Computed values

## hexagonal Ga2CS (space group No. 194), lattice fixed to that of Ti2CS
LDA results
calculated bandgap: 0.00 eV

## cubic Ga3Pt intermetallic (space group No. 223)
PBEsol results
V/N: 15.5 Å³/atom

## rock-salt SrSe (space group Fm-3m), at 4 GPa
PBE0 results
calculated bandgap: 3.90 eV
experiment: SrSe (Fm-3m) at ambient pressure: band gap = 3.81 eV (single crystal, optical spectra)

## cubic BN, +3% (110) biaxial strain, out-of-plane dimension fixed
HSE06@PBE results
calculated bandgap: 5.62 eV
experiment: unstrained BN (cubic, F-43m): band gap = 6.17 eV (single crystal, indirect, estimated from luminescence, cathodoluminescence)

## TaNb2B6 (space group R-3m)
PBE results
E_f: -0.72 eV atom⁻¹

## HfNbC2 (space group R-3m), on the lattice of HfZrC2
MACE-MPA-0 (machine-learned potential) results
lowest zone-center optical phonon frequency (negative if imaginary): 82.56 cm^-1

## rhombohedral TaVMoC2 (tantalum vanadium molybdenum carbide) (space group No. 160)
r²SCAN results
mean density of states in a window of roughly ±0.2 eV centred on EF: 0.616 states/eV per atom
Drude ħω_p (rms average over x, y and z): 5.656 eV
in-plane Drude plasma frequency: 5.337 eV
ħω_p,c: 6.245 eV
directionally averaged resistivity–mean free path product: 7.909 10⁻¹⁶ Ω m²
basal-plane ρλ: 8.500 10⁻¹⁶ Ω m²

## ZnSe (space group P63/mmc)
PBEsol results
V/N: 18.5 Å³/atom
experiment: ZnSe (F-43m): volume = 22.55 Å³/atom (diffraction)

## orthorhombic In2AlNP2 (space group No. 44)
SevenNet-l3i5 (machine-learned potential) results
elastic Debye temperature θD: 313.3 K

## Ag (space group Fm-3m)
PET-OMAD-S (machine-learned potential) results
isotropic shear modulus μ (Hill approximation): 40.62 GPa
Hill-averaged Young's modulus: 108.8 GPa
elastic stiffness coefficient c11: 148.2 GPa
elastic stiffness coefficient c12: 94.59 GPa
elastic stiffness coefficient c44: 53.70 GPa
ν_VRH: 0.339
experiment: shear modulus = 29 GPa (polycrystal, cast block, average over directions, torsion), Young's modulus = 75.8 GPa (fcc, average), C11 = 122 GPa (cubic, 298 K), C12 = 93.4 GPa (fcc, 298 K), C44 = 46 GPa (single crystal, 300 K), Poisson's ratio = 0.37 (fcc)

## cubic Na4H3Cl (space group No. 221)
rSCAN results
remark: doubtful: it includes the strain energy of another functional's geometry
mixing energy relative to NaCl and NaH in the Fm-3m structure: 70.25 meV/atom

## CoAuAl2 (space group Fm-3m)
PBEsol results
remark: without LO-TO splitting
ω_max(Γ): 298 cm^-1